First-principles data

With GGA-PBE, we obtain for LaO₆Pb₂Ta in C2/m (+2.4% biaxial strain in (001), no Poisson relaxation) a calculated E_gap of 2.02 eV.
With PBE+D3(BJ), we obtain for CGeSi₂ in P3m1 (-2.25% uniaxial strain parallel to [0001]) a calculated E_gap of 0.00 eV.
Calculations on KAu3S2 in C2/m with PBE+D3 yield a calculated E_gap of 1.19 eV.
With GGA-PBEsol, we obtain for Hf₂KLaO₆ in Amm2 a calculated E_gap of 3.46 eV.
With LDA (VWN), we obtain for Ge₂Sc₂Se₅ in P3̄m1 a mh* (harmonic average over directions) of 0.819 m_e.
Calculations on BiP₂RbSe₆ in P2₁ with PET-OMat-S (machine-learned potential) (remark: without LO-TO splitting) yield a highest-frequency Γ mode without LO–TO splitting of 485 cm-1.
Calculations on Cd₂O₈SSe in Pm (biaxial ε∥ = +1%, (001) plane) with HSE06@PBE yield a calculated E_gap of 3.96 eV.
With GGA-PBE, we obtain for SiC in P3m1 an E − E(P63mc) of 0.96 meV/atom.
With SCAN, we obtain for LuPtSn in P6̄2m (biaxial ε∥ = +2%, (0001) plane) a density of states N(E) averaged over approximately EF ± 0.2 eV of 0.317 states/eV per atom.
With HSE06@PBE, we obtain for ordered Na₀.₅Li₀.₅NbO₃ in R3 (at 8 GPa) a calculated E_gap of 5.18 eV.
With GGA-PBEsol, we obtain for PSbZn₃ in Pmm2 a formation enthalpy of 0.01 eV per atom.
Calculations on ordered MgSn₀.₂₅Ge₀.₂₅Si₀.₅O₃ in P1 (biaxial ε∥ = +2%, (100) plane) with LDA (remark: doubtful) yield a mh* (harmonic average over directions) of 4.059 m_e.
With LDA, we obtain for BiNbO₄ (bismuth niobate) in P1̄ (remark: doubtful: it includes the strain energy of another functional's geometry) a formation enthalpy of -2.40 eV per atom.
Calculations on AgAuHg₂ in Pmm2 with GGA-PBEsol yield a density of states at the Fermi level of 0.332 states/eV per atom and an average Fermi velocity of 11.34 10⁵ m/s.
With GFN1-xTB (tight binding), we obtain for ordered GaP₀.₆₂₅As₀.₃₇₅ in Pm (biaxial ε∥ = +0.5%, (100) plane) a strain energy of 0.472 meV/atom and an average in-plane normal stress (+ tensile, − compressive) of 0.651 GPa.
Calculations on AgGaS₄Zn₂ in Pmn2₁ with SCAN (remark: doubtful: it includes the strain energy of another functional's geometry) yield a formation enthalpy of -0.77 eV per atom.
With GGA-PBEsol, we obtain for GaLi₂O₄V in C2/m a crystallographic density Dx of 4.666 g/cm3, an average nearest-neighbor distance ⟨dNN⟩ of 2.021 angstrom, a lattice parameter along the a axis of 9.740 angstrom, a unit cell dimension b of 2.866 angstrom, a unit-cell edge length c of 5.131 angstrom and an interaxial angle β in the conventional cell of 99.39 deg.
Experiment gives Ba3O9SrTa2 (P-3m1) a = 5.95, c = 7.47 Å (powder). With GGA-PBEsol, we obtain for Ba₃O₉SrTa₂ in P3̄m1 a lattice parameter along the a axis of 5.943 angstrom, a unit-cell edge length c of 7.575 angstrom, a crystallographic density Dx of 7.207 g/cm3 and an average nearest-neighbor distance ⟨dNN⟩ of 2.180 angstrom.
With r²SCAN, we obtain for BiLiO₆Te in Imma (biaxial ε∥ = +0.5%, (001) plane) a me* of 0.37 m_e.
Calculations on O₆PbSnTi₂ in P4/mmm with MACE-MPA-0 (machine-learned potential) (remark: without LO-TO splitting) yield a highest-frequency Γ mode without LO–TO splitting of 645 cm-1.
With GGA-PBEsol, we obtain for CdPbS₄Sn₂ in C2/m (biaxial ε∥ = -0.75%, (100) plane) a V/N of 23.2 Å³ per atom.
Calculations on N₈Si₅Zr in Pm with vdW-DF-C09 yield a mh* (harmonic average over directions) of 1.151 m_e.
Calculations on Al₅RuW₂ in P4/mmm with MACE-MPA-0 (machine-learned potential) yield a V/N of 14.8 Å³ per atom.
With RPBE+SOC, we obtain for Co₂MoSi₆ in P3̄m1 (at 5 GPa) a density of states N(E) averaged over approximately EF ± 0.2 eV of 0.352 states/eV per atom.
With PET-OMat-S (machine-learned potential), we obtain for Ga₂MnSi in Fm3̄m (remark: not the ground state; without LO-TO splitting) a highest-frequency Γ mode without LO–TO splitting of 159 cm-1.
Calculations on AuGaTe2 in R-3m (at 1 GPa) with GGA-PBE yield a density of states N(E) averaged over approximately EF ± 0.2 eV of 0.514 states/eV per atom and an average Fermi velocity of 8.285 10⁵ m/s.
With PBE+U, we obtain for ordered CuIn₀.₅Al₀.₅O₂ in C2/m a V/N of 12.3 Å³ per atom.
Calculations on BaHf₂O₆Pb in P4/mmm with GGA-PBEsol (remark: doubtful) yield a mh* (harmonic average over directions) of 1.516 m_e.
In the lab, Al2Te3 (hexagonal, P63mc) shows a band gap of 2.2 eV. With GW (G₀W₀@PBE), we obtain for Al₂Te₃ (aluminium telluride) in R3 a calculated smallest valence-to-conduction band gap at the same k-point of 1.707 eV.
With GGA-PBE, we obtain for CN₅Ti₆ in C2/m a shortest N–neighbor distance in the first coordination shell of 2.123 angstrom and a maximum first-shell N–neighbour separation r_max of 2.158 angstrom.
With GGA-PBEsol, we obtain for CdCO3 in R-3c (on the lattice of MgCO3) a min. optical phonon freq. at Γ (imag. as negative) of -149.8 cm-1.
With MACE-MPA-0 (machine-learned potential), we obtain for a 2D form of CrOBr (chromium oxybromide) (at the lattice parameters of CrOCl) a min. optical phonon freq. at Γ (imag. as negative) of 51.97 cm-1.